With PBE, we obtain for MnNiGeSn (F-43m, #216) a total magnetic moment per atom of 1.0 μ_B/atom.

Calculations on copper iron tin selenide (Cu2FeSnSe4) (I-42m, #121) (+1% biaxial strain in the (001) plane) with PBEsol yield a total magnetic moment per atom of 0.0 μ_B/atom.

With LDA, we obtain for barium monoferrite (BaFe2S4) (I4/m, #87) a total magnetic moment per atom of 0.0 μ_B/atom.

Experiment gives Fe0.5Pd0.5 (alloy, Fm-3m) at ambient pressure a saturation moment per atom of 1.604 μB. With PW91, we obtain for the Pd-Fe compound PdFe (Pm-3m, #221) (at 7.5 GPa) a total magnetic moment per atom of 1.7 μ_B/atom.